First-principles data

At the PBEsol level, Zn substituting for Cu in Zr3PdCu2Al3 in P-62m (1 in 12) shows a substitution energy of -0.19 eV.
At the HSE06 level, a (001)-oriented surface of InPtSr in P2$_{1}$3, #198 (d$_{slab}$ = 3.5 Å) shows a computed band gap of 0.00 eV.
At the mTASK level, P substituting for S (1-fold site) in BiSbOS2 in P4/nmm (12.5% P) (remark: doubtful) shows a net spin moment of the cell of 0.259 μB and a largest spin moment on one atom of 0.076 μB.
According to LDA, Rh$_{5}$Fe$_{4}$Mg in P4/mmm, #123 has a density of states within about 0.2 eV of the Fermi level of 0.780 states/eV per atom, a spin polarisation near the Fermi level of -57.71 % and a largest spin moment on one atom of 3.106 μB.
According to PET-OMAD-S (machine-learned potential), a neutral In vacancy (site 1 of 5) in In5GaAs6 in P3m1 (36-atom cell, from the pure elements) has a formation energy of 3.08 eV.
At the r2SCAN level, Ge on the As site ($\mathrm{Ge_{As}}$) (site 1 of 2) in Y$_{8}$SiAs$_{4}$S$_{3}$ in R$\bar{3}$m, #166 (site fraction 1/8) shows a density of states within about 0.4 eV of the Fermi level of 0.207 states/eV per atom.
According to PBEsol, neutral antisite Mo on the Al sublattice ($\mathrm{Mo_{Al}}$) in AlPtMo$_{6}$ in P$\bar{4}$m2, #115 (32-atom cell, μ$_{i}$ = μ$_{i}$(pure element)) has a formation energy of 1.26 eV.
At the SevenNet-l3i5 (machine-learned potential) level, Zr$_{3}$Ca$_{2}$O$_{8}$ in C2/m, #12 (remark: without LO-TO splitting) shows a highest zone-center phonon frequency of 615 cm⁻¹.
At the r2SCAN level, a neutral Zn-site vacancy ($\mathrm{V_{Zn}}$) in ZnZr$_{4}$O$_{2}$ in P2$_{1}$/m, #11 (supercell size: 28 atoms) shows a mean outward shift of the defect site's first shell of neighbours of -0.114 Å and a largest shift of a host atom of 0.224 Å.
At the HSE06 level, the (10-11) surface of Ta6Ni7 in R-3m (8.2 Å film) shows a work function of 4.30 eV.
At the PBEsol+DMFT level, Al$_{4}$NiPtCu$_{2}$ in P4/mmm, #123 shows a largest lasting moment of a d shell in the paramagnet of 0.015 μB, a largest instantaneous moment of a d shell of 0.913 μB and a mass enhancement of the quasiparticles of 1.032.
According to r2SCAN+rVV10, a (0001)-oriented surface of Cu$_{9}$NiPt$_{2}$ in P$\bar{3}$m1, #164 (d$_{slab}$ = 18.8 Å) has a work function of 5.06 eV.
At the PBEsol level, Si on the Pt site ($\mathrm{Si_{Pt}}$) (site 2 of 2) in Pt$_{3}$Fe in P4/mmm, #123 (site fraction 1/24) shows a density of states within about 0.4 eV of the Fermi level of 0.872 states/eV per atom, a spin polarisation near the Fermi level of 1.45 %, a net spin moment of the cell of 0.161 μB and a largest spin moment on one atom of 3.298 μB.
According to r2SCAN, a (010)-oriented surface of In$_{2}$Cu$_{3}$Pd$_{4}$ in C2/m, #12 (d$_{slab}$ = 6.0 Å) has a surface energy of 1.38 J/m².
According to PBEsol, Zn2SiO4 in I-42d has a lattice constant a of 7.019 Å and a lattice constant c of 6.427 Å. When Zn2SiO4 (I-42d) is measured, a = 7.007, c = 6.464 Å (diffraction structure refinement).
According to PBEsol, Al$_{4}$Pt$_{3}$Pd$_{3}$Ca$_{2}$ in Cmmm, #65 (remark: doubtful: the cell and its end members may not have kept one structure) has an energy of mixing from CaPt3Al2 and CaPd3Al2 in the P6/mmm structure of -9.301 meV/atom.